Computed values

[DFT-LDA] C15 ZrCo₂, uniaxial [001] strain of +0.8%: DOS within ~0.2 eV of EF = 1.178 states/eV per atom, strain-induced change in total energy = 0.560 meV/atom, uniaxial stress σ (positive in tension) = 1.724 GPa
[DFT (PBEsol)] cubic Li₂IrGa (F-43m): computed bandgap = 0.00 eV
[rSCAN] trigonal NaIrSe₂ (P-3m1): atomic volume = 20.5 A^3/atom
[PET-MAD-S 1.6 (machine-learned potential)] hexagonal LaZrCu₂Ga₂ (P-6m2): modulus of rigidity (Hill average) = 40.25 GPa, polycrystalline Young's modulus (Hill) = 104.2 GPa, second-order elastic constant C11 = 161.0 GPa, second-order elastic constant C12 = 60.85 GPa, second-order elastic constant C13 = 52.22 GPa, second-order elastic constant C33 = 117.1 GPa
[r2SCAN meta-GGA] tetragonal NbWMo₂Si₈ (P4/mmm): formation enthalpy = -0.42 eV per atom
[r2SCAN meta-GGA] tetragonal Zr₂WMo (P4mm): bulk resistivity at room temperature = 28.0 μΩ-cm
[HSE06 hybrid DFT] tetragonal BeAg₂TiS₄ (I-42m), uniaxial [100] strain of -2%: lowest optical-branch frequency at the BZ center (negative for an imaginary mode) = 51.54 1/cm
[DFT (PBEsol)] tetragonal ZrNiSi₂ (P4/nmm): K0 = 145 GPa
[optB88-vdW] half-Heusler ScPtSb: formation enthalpy = -1.13 eV per atom
[MS-PBEl] tetragonal WCo₂Al₃ (P4/mmm): atomic volume = 12.7 A^3/atom
[DFT-LDA] cubic PtGe₂ (Fm-3m): DOS within ~0.2 eV of EF = 0.436 states/eV per atom, ⟨vF⟩ = 7.159 10⁵ m/s
[SevenNet-l3i5 (machine-learned potential)] tetragonal MgAg₂Sn (P4/mmm): modulus of rigidity (Hill average) = 8.19 GPa, polycrystalline Young's modulus (Hill) = 23.53 GPa, second-order elastic constant C11 = 79.46 GPa, second-order elastic constant C12 = 47.90 GPa, second-order elastic constant C13 = 55.37 GPa, second-order elastic constant C33 = 79.64 GPa
[r2SCAN meta-GGA] B3 AlSb, +2.4% equibiaxial strain in (110), other strain components zero: strain-induced change in total energy = 13.77 meV/atom, direction-averaged in-plane stress σip (positive for tension) = 2.951 GPa
[MS2] KTlO2 (P-3m1): mh* (harmonic average over directions) = 1.142 m_e
[SCAN] L1₂-ordered Pt₃Ag, +0.8% (001) biaxial strain: ⟨vF⟩ = 4.248 10⁵ m/s
[DFT-LDA] Te (P3121), +1.5% shear strain between [0001] and [1-100]: computed bandgap = 0.37 eV [measured: unstrained Te (P3121): band gap = 0.33 eV (0 K)]
[HSE06 hybrid DFT] Zr3CoNi2Ga3 (P-62m): atomic volume = 15.4 A^3/atom
[HSE06 hybrid DFT] monoclinic Cd₂I₃Cl₃ (C2), +3% equibiaxial strain in (001), other strain components zero: computed bandgap = 3.40 eV
[PET-OMAD-S (machine-learned potential)] tetragonal YNi₂Si₂ (I4/mmm), +2% (110) biaxial strain: atomic volume = 14.9 A^3/atom [measured: unstrained YNi2Si2 (I4/mmm): volume = 14.97 Å³/atom (diffraction)]
[r2SCAN meta-GGA] monoclinic KNa₂POS₃ (Cm): formation enthalpy = -1.43 eV per atom
[HSE06 hybrid DFT] monoclinic Sr₃CoO₆ (C2/m), lattice fixed to that of Ba₃CoO₆ (remark: doubtful): computed bandgap = 0.43 eV
[DFT (PBEsol)] BaAl2S4 (I422) (remark: without LO-TO splitting): maximum zone-center phonon frequency (no LO-TO splitting) = 507 1/cm
[DFT (PBEsol)] Cu3Au-type Ni₃Sn (remark: without LO-TO splitting): maximum zone-center phonon frequency (no LO-TO splitting) = 263 1/cm
[HSE12s] Y2VCu3 (R-3m): computed bandgap = 0.00 eV
[r2SCAN meta-GGA] KO₃Cl phase II (R3m) (remark: doubtful): lattice constant c = 8.341 Å
[SOGGA] orthorhombic BaSrPt₂Ge₆ (Amm2), uniaxial [001] strain of -1%: DOS within ~0.2 eV of EF = 0.317 states/eV per atom
[optB88-vdW] β′-MoO₃: computed bandgap = 1.39 eV [measured: MoO3 (Pnma): band gap = 2.9 eV (crystalline)]
[DFT (PBEsol)] tetragonal MoIr₂Cu (I4/mmm): second-order elastic constant C13 = 255.0 GPa, second-order elastic constant C33 = 448.9 GPa, second-order elastic constant C44 = 151.5 GPa, ħω_p (directional average) = 5.433 eV, basal-plane Drude plasma energy ħω_p = 5.159 eV, c-axis Drude plasma frequency = 5.942 eV
[HSE06 hybrid DFT] TiTa (P21/m) (remark: doubtful: it includes the strain energy of another functional's geometry): formation enthalpy = 0.09 eV per atom
[r2SCAN meta-GGA] tetragonal HfAg₂Au (I4/mmm), lattice fixed to that of TiAg₂Au (remark: doubtful: it relaxed to a cell whose proportions differ from the given one's by over 8%; without LO-TO splitting): maximum zone-center phonon frequency (no LO-TO splitting) = 174 1/cm
[HSE06 hybrid DFT] orthorhombic Cs₄AgI₃ (Cmmm), pressure: 2 GPa: computed bandgap = 2.67 eV
[HSEsol] tetragonal Pt₂Cu₅Ni (I4/mmm), -1% (100) biaxial strain: computed bandgap = 0.00 eV